compound; symmetry; case; functional; remark; result; observed
Ca1 O9 Pb3 Sr2; Cmmm; -; SevenNet-0 (machine-learned potential); without LO-TO splitting; highest Γ-point phonon frequency 635 cm^-1; -
orthorhombic Ba2SiO4; Pnma; at 2 GPa; PET-MAD-S 1.6 (machine-learned potential); -; volume 16 A^3/atom; Ba2SiO4 (Pnma) at ambient pressure: volume = 15.84 Å³/atom (diffraction)
rock-salt LiCl; Fm-3m; -; r²SCAN; -; "lattice constant a 5.091 angstrom; density 2.134 g/cm3; average distance from each atom to its closest neighbor 2.546 angstrom"; a = 5.14 Å (cubic, 298 K, asymmetric X-ray film method), density = 2.068 g/cm³ (single crystal, 295 K)
CdZn3O4; P3m1; +4.5% uniaxial strain along [0001]; PBEsol; -; ⟨ε⊥⟩ -1.601 %; -